Q: What does DFT-r2SCAN give for the barium copper silicide BaCuSi (space group P6_3/mmc, No. 194)?
A: The atomic volume is 25.2 Å^3/atom.

Q: What does DFT-HSE06 give for AgCu2Al4 intermetallic (space group Cmmm, No. 65)?
A: The atomic volume is 15.5 Å^3/atom.

Task: estimate the DFT-PBEsol result for RbTlCuAuI4 (space group C2, No. 5).
Answer: atomic volume 37.1 Å^3/atom

Task: estimate the DFT-r2SCAN result for the titanium hafnium tantalum germanide TiHfTaGe6 (space group P2, No. 3) (at a pressure of 3 GPa).
Answer: atomic volume 16.1 Å^3/atom

Task: estimate the optB86b-vdW result for SbAsN2O2 (space group P1, No. 1).
Answer: atomic volume 17.1 Å^3/atom

Task: estimate the TM result for cobalt phosphosulphide (CoPS) (space group Pmn2_1, No. 31).
Answer: atomic volume 13.2 Å^3/atom

Q: What does DFT-r2SCAN give for the iron niobium fluoride FeNbF6 (space group Fm-3m, No. 225)?
A: The atomic volume is 16.0 Å^3/atom.
In the lab, FeNbF6 (R-3) shows a volume of 14.92 Å³/atom (diffraction).

Q: What does PET-OMat-S (machine-learned potential) give for GaAlNP (space group P3m1) (at 1.5 GPa)?
A: The atomic volume is 15.7 Å^3/atom.

Q: What does DFT-r2SCAN give for Mg2AsN3 (space group Cmc2_1, No. 36)?
A: The atomic volume is 12.0 Å^3/atom.

Task: estimate the SG4 result for YVO4 (space group I41/amd).
Answer: atomic volume 13.2 Å^3/atom
As measured, it has a volume of 13.28 Å³/atom (diffraction).

Task: estimate the r2SCAN+SOC result for BaSr3Cl4Br4 (space group I4mm, No. 107).
Answer: atomic volume 32.3 Å^3/atom

Task: estimate the CHGNet 0.3.0 (machine-learned potential) result for Lu2AsBi (space group R-3m, No. 166) (+2.4% isotropic strain within the (0001) plane).
Answer: atomic volume 26.7 Å^3/atom

Task: estimate the r2SCAN+D3(BJ) result for the barium bismuth oxide Ba3Bi2O8 (space group R-3m, No. 166).
Answer: atomic volume 18.3 Å^3/atom

Q: What does DFT-r2SCAN give for the calcium cadmium bismuth antimonide Ca3Cd6BiSb2 (space group C2/m, No. 12)?
A: The atomic volume is 25.6 Å^3/atom.

Q: What does DFT-r2SCAN give for the magnesium zinc sulfide MgZnS2 (space group P-4m2, No. 115) (+2% isotropic strain within the (001) plane)?
A: The atomic volume is 21.3 Å^3/atom.

Q: What does DFT-r2SCAN give for Ti2CGe MAX phase (space group P6_3/mmc, No. 194) (+0.5% isotropic strain within the (10-10) plane)?
A: The atomic volume is 13.4 Å^3/atom.